Computed values

When ScS [P6₃/mmc] is calculated with DFT-PBEsol, the V/N is 17.4 Å^3/atom. When ScS (Fm-3m) is measured, the volume is 17.23 Å³/atom (diffraction).

When Y₄Au₃Zn [P4/mmm] is calculated with DFT-PBEsol, the V/N is 22.2 Å^3/atom.